Calculations on zinc-blende GaN (F-43m) with hybrid DFT (HSE06) yield a computed E$_{g}$ (direct) of 3.010 eV. Measurements on it find a band gap of 3.23 eV (cubic, 300 K).
Calculations on Ga$_{4}$AlP$_{2}$N$_{2}$Sb (Imm2, No. 44) with PET-MAD-S 1.6 (machine-learned potential) yield a Hill-averaged shear modulus G$_{H}$ of 56.20 GPa, an isotropic Young's modulus in the Voigt–Reuss–Hill (VRH) scheme of 141.6 GPa, a max. Γ phonon freq. (computed cell) of 638.0 cm⁻¹, a Poisson's ratio (Voigt–Reuss–Hill average) of 0.260, an aggregate compressional wave velocity V$_{P}$ of 5.898 km/s and an aggregate shear-wave velocity V$_{S}$ of 3.361 km/s.
Calculations on SrZrAu2 (P4/mmm) with DFT (PBEsol) yield a C$_{13}$ of 58.23 GPa, a C$_{33}$ of 139.7 GPa, a C$_{44}$ of 28.30 GPa, a direction-averaged Drude plasma frequency of 4.237 eV, an ab-plane unscreened plasma frequency of 4.851 eV and a bare c-axis plasma frequency ω$_{p}$,c of 2.604 eV.
With PET-OMAD-S+D3(BJ) (machine-learned potential), we obtain for IGZO (R3m, No. 160) (uniaxial strain ε = -1% along [0001]) a mean atomic volume of 11.5 Å3/atom.
With DFT (PBEsol), we obtain for BaGeN$_{2}$ (P4/nmm, No. 129) a mean atomic volume of 15.2 Å3/atom.
Calculations on MgNiO$_{2}$ (Pmmm, No. 47) (uniaxial strain ∥ [001]: -4.5%, transverse dimensions constant) with hybrid DFT (HSE06) yield a ⟨d$_{NN}$⟩ of 1.994 Å, a d$_{min}$(Mg–first shell) of 1.994 Å and a longest Mg bond length in the first coordination shell of 2.092 Å.
With DFT (r2SCAN), we obtain for CsLiGeF$_{6}$ (P312, No. 149) ((0001)-plane biaxial strain: +3%, cell clamped out of plane) a computed band gap E$_{g}$ of 7.06 eV.
Calculations on hcp argon (at 2 GPa) with DFT (r2SCAN) yield a computed E$_{g}$ (direct) of 9.808 eV. In the lab, Ar (Fm-3m) at ambient pressure shows a band gap of 14.2 eV (exciton series limit in absorption and reflection).
Calculations on MnFePtAl (F-43m) with DFT (r2SCAN) (remark: doubtful: the run may have ended in a false, metastable or unconverged electronic or spin state) yield a mean atomic volume of 13.5 Å3/atom.
Calculations on HfAg5 (P-62m) with DFT (r2SCAN) yield a bulk resistivity × MFP, c direction of 10.30 10⁻¹⁶ Ω m².
Calculations on MnIn (Pm$\bar{3}$m, No. 221) with DFT (PBEsol) (remark: not the ground state) yield a mean atomic volume of 17.1 Å3/atom.
Calculations on double perovskite LiBa2ReO6 (Fm-3m) with vdW-DF-cx yield a mean atomic volume of 13.3 Å3/atom.
With hybrid DFT (HSE06), we obtain for BaCuSnSb (Cmcm, No. 63) a mean atomic volume of 27.8 Å3/atom.
Calculations on Sr2GeO4 (Ama2) with PBEsol+D3(BJ) yield a mean atomic volume of 14.8 Å3/atom.
Calculations on BaCaIrAgN (Imma, No. 74) (+1% biaxial strain parallel to (001)) with HISS+SOC yield a computed band gap E$_{g}$ of 0.00 eV.
Calculations on LiCuInAlTe$_{4}$ (I$\bar{4}$, No. 82) (uniaxial strain ε = +1% along [110]) with DFT (r2SCAN) yield a minimum optical phonon frequency ω$_{min}$ at the Γ point (imaginary modes negative) of 52.30 cm⁻¹, a relative permittivity ε$_{r}$ (electronic contribution, averaged over directions) of 7.753 and an isotropically averaged refractive index n(λ → ∞) of 2.784.